DFT results

La$_6$O$_{12}$U (R$\bar{3}$, #148), neutral H interstitial (H$_{\mathrm{i}}$), periodic cell with 38 atoms
functional: PBEsol
total spin magnetic moment of the cell: 1 Bohr magnetons
maximum local spin moment: 0.463 Bohr magnetons

MnN$_2$Ni(110) surface (I$\bar{4}$2d, #122), 4.5-Å-thick slab
functional: r2SCAN+rVV10
electron work function: 4.88 eV

BeCd4Te5 (Imm2)
functional: r2SCAN+rVV10
calculated largest energy gap near the Fermi level: 1.460 eV
calculated occupied-unoccupied gap: 1.460 eV

CrFe$_4$Rh (F$\bar{4}$3m, #216)
functional: HSE06
mean density of states in a window of roughly ±0.4 eV centred on E$_F$: 0.527 states/eV per atom
spin polarization around the Fermi energy: -27.91 %
maximum local spin moment: 3.600 Bohr magnetons

Sr3Ca5 (R-3m), (11-20) surface, 10.0 Å film
functional: r²SCAN
remark: doubtful
mean density of states in a window of roughly ±0.2 eV centred on E$_F$: 1.454 states/eV per atom

Co$_5$IrSc$_6$ (C2/m, #12), Co-site Pt (PtCo) (site 1 of 3), sublattice concentration 1/15
functional: r²SCAN
remark: doubtful
total spin magnetic moment of the cell: 3.897 Bohr magnetons

CrAl2, (001) film, about 12 Å thick, with In for the outermost Al
functional: r²SCAN
mean density of states in a window of roughly ±0.2 eV centred on E$_F$: 0.407 states/eV per atom
spin polarization around the Fermi energy: 6.67 %
maximum local spin moment: 3.559 Bohr magnetons

Pb$_5$SSe$_2$Te$_2$(010) surface (Imm2, #44), 9.3-Å-thick slab
functional: PBEsol
calculated direct band gap: 0.571 eV

SrCaMg4O6 (C2/m)
functional: SevenNet-l3i5 (machine-learned potential)
ΔH$_f$: -2.65 eV/atom

RbLi2F3 (I4/mmm)
functional: HSE06
a: 3.876 angstrom
unit-cell parameter c: 9.901 angstrom
crystal density: 3.490 g/cm3
average nearest-neighbour interatomic distance: 2.080 angstrom
min. internuclear distance: 1.898 angstrom

TbTaO4 (C2/c)
functional: PBEsol
maximum local spin moment: 5.848 Bohr magnetons
expt.: ordered moment = 7.5 μB (monoclinic fergusonite (M), for Tb, 1.5 K, powder neutron diffraction)

BaRb$_2$Se$_4$Sn$_2$(100) surface (C2/m, #12), 8.1-Å-thick slab
functional: HSE06
conduction band minimum below the vacuum level: 3.04 eV